Computed values

Formula  Space group  lab value  Theory  Volume per atom [Å^3/atom]
monoclinic Ti2NiPd3Si2Ge2  No. 5  -  r2SCAN meta-GGA  15.2
Pd2Pt7AuAg  Cm  -  r2SCAN meta-GGA  15.6
rhombohedral Na2TiTeO6  No. 148  -  HSE06 hybrid DFT  10.9
tetragonal Hf4InSn  No. 124  -  r2SCAN meta-GGA  22.2
trigonal Sr3Al3SiGeNbO14  No. 143  -  DFT (PBEsol)  12.9
Tl2PdHgCl6  C2/m  -  r2SCAN meta-GGA  28.9
monoclinic LaSc3I4Br4  No. 8  -  rVV10  32.3
monoclinic Ag3Pd2Sn  No. 5  -  r2SCAN meta-GGA  17.1
monoclinic SnGe5Se12  No. 5  -  DFT (PBEsol)  29.4
orthorhombic Cu2HgSiSe2Te2  No. 42  -  PET-MAD-S 1.6 (machine-learned potential)  25.3
Li2TiF6  P-31m  Li2TiF6 (P42/mnm): volume 10.64 Å³/atom (diffraction)  SevenNet-0 (machine-learned potential)  10.7
TlCl2Br  Cm  -  PET-OMat-S+D3(BJ) (machine-learned potential)  30.1
monoclinic ordered Ta0.5Nb0.5MoC2  No. 8  -  PET-OMAD-S (machine-learned potential)  10.7
cubic HgPb3Te4  No. 221  -  PET-OMat-S (machine-learned potential)  34.0
triclinic ordered CsTiTe0.5Se1.5  No. 1  -  r2SCAN meta-GGA  37.9
triclinic ordered Ba2InTe0.5Se3.5  No. 1  -  r2SCAN meta-GGA  32.8